First-principles data

At the anisotropic Eliashberg theory in PBEsol level, LiRuIn2 (Fm-3m) shows a superconducting critical temperature Tc (anisotropic Migdal–Eliashberg) of 0.0 K. According to DFT (r2SCAN), chalcopyrite-type NaPN2 has a formation energy of -0.77 eV/atom. At the r2SCAN+rVV10 level, RbNa2Nb3O9 (Pmc21) shows a static dielectric constant of 106.1. According to rev-vdW-DF2, Na3HO (P63mc) has a calculated density of 1.79 g/cm^3. Measurements on LuCuS2 (Pnma) find a volume of 20.06 Å³/atom (diffraction). At the r2SCAN+rVV10 level, LuCuS2 (P21/c) shows an average volume per atom of 17.6 Å³/atom. At the a switching path (energies and Berry phases in r2SCAN) level, K2PbSnO3 (P21) shows an ideal polarisation reversal field of 24.6 MV/cm. At the DFT (r2SCAN) level, Ac3Rh2Au2 (Cmmm) shows a calculated Eg of 0.00 eV. As measured, TeO2 (P41212) has a formation enthalpy of -323.6 kJ/mol (298 K). According to DFT (r2SCAN), tellurium dioxide (P-421m) has a formation energy of -1.05 eV/atom. At the DFT (r2SCAN) level, SrLuTcH6 (P3m1) shows a net magnetic moment μ of 0.00 μB per atom. According to hybrid DFT (HSE06), RbLaO2 (R-3m) has an ε_inf of 3.37, a frequency of the lowest-lying optical mode of 61 1/cm and a maximum phonon frequency ω_max of 479 1/cm. At the r2SCAN's bands with HSE06's correction to the gap (without spin-orbit coupling) level, CsCl-type cesium hydride (Pm-3m) (temperature: 300, carriers: holes, doping: 19) shows a calculated band gap of the band structure used of 3.62 eV. According to strained cells' stresses (r2SCAN+rVV10), NaScTe2 (R-3m) (temperature: 600, bands: hse06, carriers: electrons, doping: 19) has a longitudinal elastic constant cl (input to AMSET) of 69 GPa. According to isotropic Eliashberg theory in PBEsol, WH (P63/mmc) has a superconducting critical temperature Tc from the isotropic Eliashberg equations of 0.5 K. According to DFT (r2SCAN), SrMgCd (P-62m) has an average volume per atom of 30.4 Å³/atom. At the DFT (r2SCAN) level, KBaCu2Sb2 (P-3m1) shows a formation energy of -0.57 eV/atom. According to DFT (PBE), Ni6Si2B (P-62m) has a calculated density of 7.48 g/cm^3, an E_hull (compound itself excluded from the hull) of -15 meV/atom, a crystal binding energy relative to isolated atoms of 5.36 eV/atom and an electronic density of states at the Fermi level N(EF) of 0.46 per eV per atom.